Calculated properties

Al (Fm-3m) by r²SCAN, at 300 K with vibrations => phonon-corrected volume V at 300 K from the r2SCAN meta-GGA 16.21 A^3/atom; vs experimental value: volume = 16.41 Å³/atom (diffraction)
ScNb3O6 (P6_322) by r²SCAN, at 300 K with vibrations => phonon-corrected volume V at 300 K from the r2SCAN meta-GGA 11.99 A^3/atom
MgIr2O4 (Fd-3m) by r²SCAN, at 300 K with vibrations => phonon-corrected volume V at 300 K from the r2SCAN meta-GGA 11.70 A^3/atom
CaPt3O6 (Immm) by r²SCAN, at 300 K with vibrations => phonon-corrected volume V at 300 K from the r2SCAN meta-GGA 11.46 A^3/atom
BeGaBO4 (I2_12_12_1) by r²SCAN, at 300 K with vibrations => phonon-corrected volume V at 300 K from the r2SCAN meta-GGA 8.31 A^3/atom
MgNiO2 (R-3m) by r²SCAN, at 300 K with vibrations => phonon-corrected volume V at 300 K from the r2SCAN meta-GGA 9.30 A^3/atom
YCoC (P4_2/mmc) by r²SCAN, at 300 K with vibrations => phonon-corrected volume V at 300 K from the r2SCAN meta-GGA 15.40 A^3/atom
Heusler MgNi2Sb by r²SCAN, at 300 K with vibrations => phonon-corrected volume V at 300 K from the r2SCAN meta-GGA 14.58 A^3/atom; vs experimental value: volume = 13.84 Å³/atom (diffraction)
NiZn2 (Cmcm) by r²SCAN, at 300 K with vibrations => phonon-corrected volume V at 300 K from the r2SCAN meta-GGA 12.44 A^3/atom
Mg4CdS5 (Cmc2_1) by r²SCAN, at 300 K with vibrations => phonon-corrected volume V at 300 K from the r2SCAN meta-GGA 23.37 A^3/atom
zinc-blende GeSi (F-43m) by r²SCAN, at 300 K with vibrations => phonon-corrected volume V at 300 K from the r2SCAN meta-GGA 21.45 A^3/atom
rocksalt ZnO (Fm-3m) by r²SCAN, at 300 K with vibrations => phonon-corrected volume V at 300 K from the r2SCAN meta-GGA 9.87 A^3/atom; vs experimental value: ZnO (P63mc): volume = 11.90 Å³/atom (293 K, diffraction)
RbSrBi (Pnma) by r²SCAN, at 300 K with vibrations => phonon-corrected volume V at 300 K from the r2SCAN meta-GGA 45.04 A^3/atom
Cs2NaFeF6 (Fm-3m) by r²SCAN, at 300 K with vibrations => phonon-corrected volume V at 300 K from the r2SCAN meta-GGA 17.06 A^3/atom; vs experimental value: volume = 16.68 Å³/atom (diffraction)
ScAl(BO3)2 (R-3) by r²SCAN, at 300 K with vibrations => phonon-corrected volume V at 300 K from the r2SCAN meta-GGA 9.02 A^3/atom
Sn3GeO8 (Immm) by r²SCAN, at 300 K with vibrations => phonon-corrected volume V at 300 K from the r2SCAN meta-GGA 11.48 A^3/atom
Mg3HfNi8Ga4 (Pmmm) by r²SCAN, at 300 K with vibrations => phonon-corrected volume V at 300 K from the r2SCAN meta-GGA 13.06 A^3/atom
LaAgO2 (P6_3/mmc) by r²SCAN, at 300 K with vibrations => phonon-corrected volume V at 300 K from the r2SCAN meta-GGA 19.54 A^3/atom
rutile GeO2 by r²SCAN, at 300 K with vibrations => phonon-corrected volume V at 300 K from the r2SCAN meta-GGA 9.40 A^3/atom; vs experimental value: volume = 9.22 Å³/atom (diffraction)
BeGa2O4 (I-42d) by r²SCAN, at 300 K with vibrations => phonon-corrected volume V at 300 K from the r2SCAN meta-GGA 10.13 A^3/atom
Hf2Mn3Co (P4332) by r²SCAN, at 300 K with vibrations => phonon-corrected volume V at 300 K from the r2SCAN meta-GGA 15.61 A^3/atom
MnIr2Se4 (Fd-3m) by r²SCAN, at 300 K with vibrations => phonon-corrected volume V at 300 K from the r2SCAN meta-GGA 21.20 A^3/atom
Suzuki-type Li6MgBr8 (Fm-3m) by r²SCAN, at 300 K with vibrations => phonon-corrected volume V at 300 K from the r2SCAN meta-GGA 23.13 A^3/atom
Mg4V2O9 (P-3c1) by r²SCAN, at 300 K with vibrations => phonon-corrected volume V at 300 K from the r2SCAN meta-GGA 10.05 A^3/atom
Nd2Cu3Zn3Ge3 (P-62m) by r²SCAN, at 300 K with vibrations => phonon-corrected volume V at 300 K from the r2SCAN meta-GGA 18.15 A^3/atom
V3Cr3C (Fd-3m) by r²SCAN, at 300 K with vibrations => phonon-corrected volume V at 300 K from the r2SCAN meta-GGA 11.53 A^3/atom
LiMn2Te3 (Imm2) by r²SCAN, at 300 K with vibrations => phonon-corrected volume V at 300 K from the r2SCAN meta-GGA 31.29 A^3/atom
antiperovskite Co3SnC by r²SCAN, at 300 K with vibrations => phonon-corrected volume V at 300 K from the r2SCAN meta-GGA 11.33 A^3/atom
NiGe2O6 (P4_2/mnm) by r²SCAN, at 300 K with vibrations => phonon-corrected volume V at 300 K from the r2SCAN meta-GGA 9.20 A^3/atom
Al2O3 (P-3m1) by r²SCAN, at 300 K with vibrations => phonon-corrected volume V at 300 K from the r2SCAN meta-GGA 10.24 A^3/atom; vs experimental value: Al2O3 (R-3c): volume = 8.49 Å³/atom (diffraction)
B2 DyMg by r²SCAN, at 300 K with vibrations => phonon-corrected volume V at 300 K from the r2SCAN meta-GGA 27.52 A^3/atom; vs experimental value: volume = 27.13 Å³/atom (diffraction)
CoBO3 (R-3c) by r²SCAN, at 300 K with vibrations => phonon-corrected volume V at 300 K from the r2SCAN meta-GGA 7.89 A^3/atom